{"formula": "Ba2Au2Ge", "sg": "Immm", "xc": "r²SCAN", "bulk modulus B0 [GPa]": 47}
{"formula": "RbVMoO6", "sg": "Pnma", "xc": "r²SCAN", "bulk modulus B0 [GPa]": 40}
{"formula": "NaCa2LaFe2O6(TeO3)", "sg": "P21", "xc": "r²SCAN", "bulk modulus B0 [GPa]": 45}
{"formula": "Ru7IrB16", "sg": "Pmm2", "xc": "r²SCAN", "bulk modulus B0 [GPa]": 297}
{"formula": "ThSn2O4", "sg": "I4/mmm", "xc": "r2SCAN+rVV10", "bulk modulus B0 [GPa]": 64}
{"formula": "Cr3Ge2O7Cl3", "sg": "R3m", "xc": "r2SCAN+U+rVV10", "bulk modulus B0 [GPa]": 47}
{"formula": "MgHg10TcSe4S8", "sg": "P1", "xc": "r2SCAN+rVV10", "bulk modulus B0 [GPa]": 58}
{"formula": "Ce2AlN3", "sg": "C2/c", "xc": "r²SCAN", "bulk modulus B0 [GPa]": 130}
{"formula": "MgHf2N2", "sg": "R-3m", "xc": "r²SCAN", "bulk modulus B0 [GPa]": 159}
{"formula": "WMoC", "sg": "P21/c", "xc": "r²SCAN", "bulk modulus B0 [GPa]": 329}
{"formula": "TiPd3Zn2", "sg": "P2/m", "xc": "r²SCAN", "bulk modulus B0 [GPa]": 159}
{"formula": "CuInZrS3", "sg": "Cmcm", "xc": "r²SCAN", "bulk modulus B0 [GPa]": 42}
{"formula": "La4AlN3", "sg": "P4mm", "xc": "r²SCAN", "bulk modulus B0 [GPa]": 90}
{"formula": "CeZr2N4", "sg": "Pnma", "xc": "r²SCAN", "bulk modulus B0 [GPa]": 187}
{"formula": "MgPt5Zn2", "sg": "I4/mmm", "xc": "r²SCAN", "bulk modulus B0 [GPa]": 199}
{"formula": "TbNiAl2", "sg": "Cmcm", "xc": "r²SCAN", "bulk modulus B0 [GPa]": 97}
{"formula": "C40 TaSi2", "sg": "P6422", "xc": "r²SCAN", "bulk modulus B0 [GPa]": 196, "expt.": "bulk modulus = 192.5 GPa (295 K, resonant ultrasound spectroscopy)"}
{"formula": "Ba15Lu15ScIr4O45", "sg": "P1", "xc": "r²SCAN", "bulk modulus B0 [GPa]": 125}
{"formula": "La2MgGeO6", "sg": "Fm-3m", "xc": "r²SCAN", "bulk modulus B0 [GPa]": 185}
{"formula": "Ag12Ti5SnS18", "sg": "P3", "xc": "r2SCAN+rVV10", "bulk modulus B0 [GPa]": 77}
{"formula": "Mn2TiN3", "sg": "P-3m1", "xc": "r²SCAN", "bulk modulus B0 [GPa]": 193}
{"formula": "Pb4CdTe5", "sg": "I4/m", "xc": "r2SCAN+rVV10", "bulk modulus B0 [GPa]": 46}
{"formula": "USc6C6", "sg": "R-3", "xc": "r²SCAN", "bulk modulus B0 [GPa]": 128}
{"formula": "Mn4(OH)9F7·H2O", "sg": "P1", "xc": "r2SCAN+rVV10", "bulk modulus B0 [GPa]": 51}
{"formula": "YOI", "sg": "P4/nmm", "xc": "r²SCAN", "bulk modulus B0 [GPa]": 27}
{"formula": "AgCrSe2", "sg": "R3m", "xc": "r2SCAN+rVV10", "bulk modulus B0 [GPa]": 75, "expt.": "bulk modulus = 57.8 GPa (roughly, at room temperature, from ultrasonic speeds of sound)"}
{"formula": "MgB2N2", "sg": "R-3m", "xc": "r2SCAN+rVV10", "bulk modulus B0 [GPa]": 262}
{"formula": "CsHf2PTe2", "sg": "P-3m1", "xc": "r2SCAN+rVV10", "bulk modulus B0 [GPa]": 61}
{"formula": "BaGa4Se7", "sg": "Pc", "xc": "r2SCAN+rVV10", "bulk modulus B0 [GPa]": 36}
{"formula": "Sr5Ir4As4Br2F4", "sg": "I4mm", "xc": "r2SCAN+rVV10", "bulk modulus B0 [GPa]": 74}
{"formula": "Sr8Hf3Ge5O24", "sg": "Pm-3m", "xc": "r²SCAN", "bulk modulus B0 [GPa]": 188}
{"formula": "Na7SrAl8O15N", "sg": "P1", "xc": "r²SCAN", "bulk modulus B0 [GPa]": 86}